{"compound": "Al2Cu", "space_group": "P-3m1", "system": "substitutional Ag impurity at the Cu site (Ag_{Cu}), 1 in 9", "method": "r2SCAN", "lattice parameter along the a axis [Å]": 2.832, "c lattice constant [Å]": 6.258, "average distance from the impurity site to the 12 nearest atoms [Å]": 2.749, "ΔV_atom/V_atom [%]": 1.571}
{"compound": "2H-copper scandium oxide", "space_group": "P63/mmc", "method": "PBE", "lattice parameter along the a axis [Å]": 3.249, "c lattice constant [Å]": 11.46, "calculated density [g cm⁻³]": 4.452, "mean nearest-neighbor separation [Å]": 1.917, "shortest nearest-neighbor distance [Å]": 1.845, "lab value": "a = 3.215, c = 11.386 Å (290 K, diffraction)"}
{"compound": "HfWN2", "space_group": "P-6m2", "method": "PBE", "lattice parameter along the a axis [Å]": 2.966, "c lattice constant [Å]": 5.753}
{"compound": "K2H4PN", "space_group": "Pm", "method": "PBE", "lattice parameter along the a axis [Å]": 5.725, "b-axis length [Å]": 4.336, "c lattice constant [Å]": 6.130}
{"compound": "HfZrCN", "space_group": "R3m", "method": "PBEsol", "lattice parameter along the a axis [Å]": 3.242, "c lattice constant [Å]": 15.90, "calculated density [g cm⁻³]": 10.18, "mean nearest-neighbor separation [Å]": 2.283, "shortest nearest-neighbor distance [Å]": 2.273}
{"compound": "SrZrPd2Sb2", "space_group": "R3m", "system": "Au substituting for Pd (8-fold site), 12.5% Au", "method": "PBEsol", "lattice parameter along the a axis [Å]": 4.556, "c lattice constant [Å]": 23.97, "average distance from the impurity site to the 8 nearest atoms [Å]": 2.864, "ΔV_atom/V_atom [%]": 1.135}
{"compound": "Ga3NPAs", "space_group": "P3m1", "system": "substitutional Si impurity at the P site (Si_{P}), 1 in 4", "method": "PBE", "lattice parameter along the a axis [Å]": 3.732, "c lattice constant [Å]": 9.318, "average distance from the impurity site to the 4 nearest atoms [Å]": 2.360, "ΔV_atom/V_atom [%]": 0.354}
{"compound": "InGaO3", "space_group": "R3c", "method": "PBE", "lattice parameter along the a axis [Å]": 5.330, "c lattice constant [Å]": 14.04}